Computed values

We ran MACE-MPA-0 (machine-learned potential) on A15 Nb3Si (Pm-3n) and found that its volume is 16.8 Å3/atom. As measured, Nb3Si (Pm-3m) has a volume of 18.79 Å³/atom (diffraction). We ran optB88-vdW on tetragonal dimolybdenum boride (I4/mcm, tetragonal) (remark: doubtful: it includes the strain energy of another functional's geometry) and found that its formation energy from the elements is -0.29 eV atom⁻¹. Measurements on Mo2B (I4/mcm) find a formation enthalpy of -106.8 kJ/mol, or -0.369 eV/atom (tetragonal).